## LiSb$_4$Se$_4$S$_4$ (#216)
r²SCAN+rVV10 results
incompressibility: 44 GPa

## rutile TaO2 (P42/mnm)
r²SCAN+rVV10 results
incompressibility: 275 GPa

## ScHf$_3$C$_4$ (scandium hafnium carbide) (#221)
GGA-PBEsol results
incompressibility: 228 GPa

## rock-salt cadmium oxide
r²SCAN+rVV10 results
incompressibility: 155 GPa
observed: bulk modulus 147 GPa (powder, high-pressure X-ray diffraction)